Calculated properties

Compound, Space group, Theory, Remark, Result, measured
SnCdSeTe, Pmm2, PET-MAD-S 1.6 (machine-learned potential), -, G_Hill 15.99 GPa; isotropic Young's modulus in the Voigt–Reuss–Hill (VRH) scheme 40.60 GPa; Poisson's ratio (Voigt–Reuss–Hill average) 0.269; longitudinal sound speed in the polycrystalline material 2.874 km s⁻¹; isotropic aggregate VS 1.615 km s⁻¹; θD from elastic constants 172.9 K, -
TiSnSi2O8, Immm, MACE-MPA-0 (machine-learned potential), -, G_Hill 135.2 GPa; isotropic Young's modulus in the Voigt–Reuss–Hill (VRH) scheme 338.2 GPa, -
B3N2P, P63/mmc, GFN1-xTB (tight binding), doubtful: it relaxed to a cell whose proportions differ from the given one's by over 8%, G_Hill 38.00 GPa; isotropic Young's modulus in the Voigt–Reuss–Hill (VRH) scheme 102.7 GPa; elastic stiffness constant C11 537.8 GPa; elastic stiffness constant C12 351.8 GPa; elastic stiffness constant C13 12.44 GPa; elastic stiffness constant C33 23.91 GPa, -
Cu2InAlS4, P-3m1, MACE-MPA-0 (machine-learned potential), -, G_Hill 15.17 GPa; isotropic Young's modulus in the Voigt–Reuss–Hill (VRH) scheme 42.10 GPa; elastic stiffness constant C11 77.00 GPa; elastic stiffness constant C12 37.55 GPa; elastic stiffness constant C13 42.38 GPa; elastic stiffness constant C33 223.9 GPa, -
Hf6AlSiC4, P-6m2, PET-OMat-S (machine-learned potential), -, G_Hill 116.1 GPa; isotropic Young's modulus in the Voigt–Reuss–Hill (VRH) scheme 283.1 GPa; elastic stiffness constant C11 324.2 GPa; elastic stiffness constant C12 90.76 GPa; elastic stiffness constant C13 92.03 GPa; elastic stiffness constant C33 317.5 GPa, -
C, Fd-3m, LDA, -, G_Hill 550.7 GPa; isotropic Young's modulus in the Voigt–Reuss–Hill (VRH) scheme 1183 GPa; elastic stiffness constant C11 1109 GPa; elastic stiffness constant C12 140.7 GPa; elastic stiffness constant C44 600.1 GPa, "shear modulus = 536 GPa (diamond, Voigt average of single-crystal constants), Young's modulus = 1000 GPa (diamond, 298 K), C11 = 1076 GPa (diamond, single crystal, 298 K, adiabatic), C12 = 124 GPa (diamond, single crystal, 298 K), C44 = 576 GPa (diamond, 300 K)"
CdZnGa4O8 (cadmium zinc gallium oxide), F-43m, GFN1-xTB (tight binding), -, G_Hill 30.36 GPa; isotropic Young's modulus in the Voigt–Reuss–Hill (VRH) scheme 81.60 GPa; elastic stiffness constant C11 111.9 GPa; elastic stiffness constant C12 74.69 GPa; elastic stiffness constant C44 42.18 GPa; Poisson's ratio (Voigt–Reuss–Hill average) 0.344, -
L12-ordered CuAu3, -, PBEsol, -, G_Hill 35.94 GPa; isotropic Young's modulus in the Voigt–Reuss–Hill (VRH) scheme 100.8 GPa; elastic stiffness constant C11 200.4 GPa; elastic stiffness constant C12 156.7 GPa; elastic stiffness constant C44 50.15 GPa; Poisson's ratio (Voigt–Reuss–Hill average) 0.402, -
W2MoO9 (tungsten molybdenum oxide), Cmmm, PET-OMAD-S (machine-learned potential), -, G_Hill 108.0 GPa; isotropic Young's modulus in the Voigt–Reuss–Hill (VRH) scheme 268.2 GPa; Poisson's ratio (Voigt–Reuss–Hill average) 0.241; longitudinal sound speed in the polycrystalline material 7.522 km s⁻¹; isotropic aggregate VS 4.391 km s⁻¹; θD from elastic constants 587.8 K, -
Li2InGa2As (lithium indium gallium arsenide), P3m1, PET-OMAD-S (machine-learned potential), -, G_Hill 15.86 GPa; isotropic Young's modulus in the Voigt–Reuss–Hill (VRH) scheme 42.75 GPa; elastic stiffness constant C11 72.98 GPa; elastic stiffness constant C12 49.40 GPa; elastic stiffness constant C13 27.90 GPa; elastic stiffness constant C33 69.56 GPa, -
Hg4Se3Te, P3m1, r2SCAN, -, G_Hill 12.81 GPa; isotropic Young's modulus in the Voigt–Reuss–Hill (VRH) scheme 35.20 GPa; elastic stiffness constant C11 64.25 GPa; elastic stiffness constant C12 41.38 GPa; elastic stiffness constant C13 32.56 GPa; elastic stiffness constant C33 77.39 GPa, -
CsYV2O6 (cesium yttrium vanadium oxide), P4/mmm, PET-OMat-S (machine-learned potential), -, G_Hill 78.75 GPa; isotropic Young's modulus in the Voigt–Reuss–Hill (VRH) scheme 203.2 GPa; elastic stiffness constant C11 231.9 GPa; elastic stiffness constant C12 128.8 GPa; elastic stiffness constant C13 94.26 GPa; elastic stiffness constant C33 367.3 GPa, -
rock-salt SnSb, Fm-3m, PET-MAD-S 1.6 (machine-learned potential), -, G_Hill 32.70 GPa; isotropic Young's modulus in the Voigt–Reuss–Hill (VRH) scheme 82.41 GPa; elastic stiffness constant C11 131.8 GPa; elastic stiffness constant C12 19.95 GPa; elastic stiffness constant C44 22.48 GPa, -
BaPbZr2O6, Pmm2, LDA, -, G_Hill 76.37 GPa; isotropic Young's modulus in the Voigt–Reuss–Hill (VRH) scheme 197.0 GPa, -
intermetallic PtAu, P-6m2, PET-OMAD-S (machine-learned potential), -, G_Hill 46.73 GPa; isotropic Young's modulus in the Voigt–Reuss–Hill (VRH) scheme 131.3 GPa; E − E(CuPt-type) 18.31 meV per atom; Poisson's ratio (Voigt–Reuss–Hill average) 0.405; longitudinal sound speed in the polycrystalline material 3.783 km s⁻¹; isotropic aggregate VS 1.515 km s⁻¹, -
SrCaZr2O6 (strontium calcium zirconium oxide), Imm2, rigid-ion Morse (force field), -, G_Hill 89.06 GPa; isotropic Young's modulus in the Voigt–Reuss–Hill (VRH) scheme 228.3 GPa; Poisson's ratio (Voigt–Reuss–Hill average) 0.282; longitudinal sound speed in the polycrystalline material 7.696 km s⁻¹; isotropic aggregate VS 4.242 km s⁻¹; θD from elastic constants 589.3 K, -
intermetallic Fe2CuNi5, Pmmm, SevenNet-0 (machine-learned potential), -, G_Hill 51.34 GPa; isotropic Young's modulus in the Voigt–Reuss–Hill (VRH) scheme 139.7 GPa; Poisson's ratio (Voigt–Reuss–Hill average) 0.360; longitudinal sound speed in the polycrystalline material 5.194 km s⁻¹; isotropic aggregate VS 2.429 km s⁻¹; θD from elastic constants 364.1 K, -
CuAu-ordered InGaP2, P-4m2, GFN1-xTB (tight binding), -, G_Hill 33.17 GPa; isotropic Young's modulus in the Voigt–Reuss–Hill (VRH) scheme 86.28 GPa; elastic stiffness constant C11 123.2 GPa; elastic stiffness constant C12 35.77 GPa; elastic stiffness constant C13 57.05 GPa; elastic stiffness constant C33 102.7 GPa, -
intermetallic AgCuAl, C2/m, EAM (force field), doubtful: it relaxed to a cell whose proportions differ from the given one's by over 8%, G_Hill 38.70 GPa; isotropic Young's modulus in the Voigt–Reuss–Hill (VRH) scheme 105.2 GPa; Poisson's ratio (Voigt–Reuss–Hill average) 0.359; longitudinal sound speed in the polycrystalline material 4.967 km s⁻¹; isotropic aggregate VS 2.328 km s⁻¹; θD from elastic constants 313.8 K, -
TiWCP, P-6m2, PET-MAD-S 1.6 (machine-learned potential), -, G_Hill 131.8 GPa; isotropic Young's modulus in the Voigt–Reuss–Hill (VRH) scheme 331.2 GPa; elastic stiffness constant C11 358.2 GPa; elastic stiffness constant C12 142.1 GPa; elastic stiffness constant C13 164.8 GPa; elastic stiffness constant C33 381.7 GPa, -
cinnabar (HgS), P3221, rev-vdW-DF2, -, G_Hill 13.74 GPa; isotropic Young's modulus in the Voigt–Reuss–Hill (VRH) scheme 34.32 GPa; elastic stiffness constant C11 38.04 GPa; elastic stiffness constant C12 9.01 GPa; elastic stiffness constant C13 16.58 GPa; elastic stiffness constant C33 49.05 GPa, "C11 = 35 GPa (α, 300 K), C12 = 7.02 GPa (cinnabar, single crystal), C13 = 8.66 GPa (cinnabar, single crystal), C33 = 48.6 GPa (α (cinnabar))"
intermetallic MnFe2Ni9, Cmmm, MEAM (force field), -, G_Hill 84.26 GPa; isotropic Young's modulus in the Voigt–Reuss–Hill (VRH) scheme 219.1 GPa; Poisson's ratio (Voigt–Reuss–Hill average) 0.300; longitudinal sound speed in the polycrystalline material 5.877 km s⁻¹; isotropic aggregate VS 3.141 km s⁻¹; θD from elastic constants 466.1 K, -
YLaAl2O6 (yttrium lanthanum aluminum oxide), R3, MACE-MPA-0 (machine-learned potential), -, G_Hill 65.50 GPa; isotropic Young's modulus in the Voigt–Reuss–Hill (VRH) scheme 171.9 GPa; elastic stiffness constant C11 284.0 GPa; elastic stiffness constant C12 104.6 GPa; elastic stiffness constant C13 83.05 GPa; elastic stiffness constant C33 266.5 GPa, -
Li5ClBr4, I4/mmm, PBEsol+D3, -, G_Hill 23.75 GPa; isotropic Young's modulus in the Voigt–Reuss–Hill (VRH) scheme 57.28 GPa; elastic stiffness constant C11 63.68 GPa; elastic stiffness constant C12 17.51 GPa; elastic stiffness constant C13 15.60 GPa, -
Ba3CaN2O, P4/mmm, MACE-MPA-0 (machine-learned potential), -, G_Hill 22.31 GPa; isotropic Young's modulus in the Voigt–Reuss–Hill (VRH) scheme 58.05 GPa; elastic stiffness constant C11 73.80 GPa; elastic stiffness constant C12 24.53 GPa; elastic stiffness constant C13 37.80 GPa; elastic stiffness constant C33 101.5 GPa, -
RhPtO4 (rhodium platinum oxide), Cmmm, SevenNet-0 (machine-learned potential), -, G_Hill 65.72 GPa; isotropic Young's modulus in the Voigt–Reuss–Hill (VRH) scheme 179.9 GPa, -
PbZnSSe, R3m, PET-OMAD-S (machine-learned potential), doubtful: the cell is unstable against strain in DFT, G_Hill 19.80 GPa; isotropic Young's modulus in the Voigt–Reuss–Hill (VRH) scheme 54.00 GPa; elastic stiffness constant C11 86.06 GPa; elastic stiffness constant C12 58.16 GPa; elastic stiffness constant C13 51.21 GPa; elastic stiffness constant C33 100.3 GPa, -
Hg2ZnTe3 (mercury zinc telluride), I-4m2, Stillinger-Weber (force field), -, G_Hill 15.85 GPa; isotropic Young's modulus in the Voigt–Reuss–Hill (VRH) scheme 42.62 GPa; elastic stiffness constant C11 72.32 GPa; elastic stiffness constant C12 29.73 GPa; elastic stiffness constant C13 36.44 GPa; elastic stiffness constant C33 61.08 GPa, -
intermetallic Fe2Mn, P-3m1, PET-OMat-S (machine-learned potential), not the ground state, G_Hill 56.24 GPa; isotropic Young's modulus in the Voigt–Reuss–Hill (VRH) scheme 131.9 GPa; elastic stiffness constant C11 195.9 GPa; elastic stiffness constant C12 29.93 GPa; elastic stiffness constant C13 -20.44 GPa; elastic stiffness constant C33 235.5 GPa, -
rock-salt LiCl, Fm-3m, PBE+D3(BJ), -, G_Hill 26.72 GPa; isotropic Young's modulus in the Voigt–Reuss–Hill (VRH) scheme 65.43 GPa; elastic stiffness constant C11 73.14 GPa; elastic stiffness constant C12 22.75 GPa; elastic stiffness constant C44 27.79 GPa, "shear modulus = 19.26 GPa (rock salt, 295 K, Hill average of single-crystal constants, ultrasonic pulse), Young's modulus = 47.97 GPa (NaCl structure, polycrystal, 298 K, Voigt-Reuss-Hill average of single-crystal constants, from single-crystal elastic constants), C11 = 49.3 GPa (at room temperature, on a single crystal), C12 = 23.1 GPa (single crystal, 295 K), C44 = 24.95 GPa (single crystal, 300 K)"
V4In2BO, P-3m1, PET-OMat-S (machine-learned potential), doubtful: it relaxed to a cell whose proportions differ from the given one's by over 8%, G_Hill 45.07 GPa; isotropic Young's modulus in the Voigt–Reuss–Hill (VRH) scheme 117.0 GPa; elastic stiffness constant C11 148.4 GPa; elastic stiffness constant C12 74.96 GPa; elastic stiffness constant C13 57.93 GPa; elastic stiffness constant C33 194.0 GPa, -
ScGa3Al4N8 (scandium gallium aluminum nitride), Cm, MACE-MPA-0 (machine-learned potential), -, G_Hill 93.18 GPa; isotropic Young's modulus in the Voigt–Reuss–Hill (VRH) scheme 235.5 GPa; Poisson's ratio (Voigt–Reuss–Hill average) 0.264; longitudinal sound speed in the polycrystalline material 8.243 km s⁻¹; isotropic aggregate VS 4.668 km s⁻¹; θD from elastic constants 684.5 K, -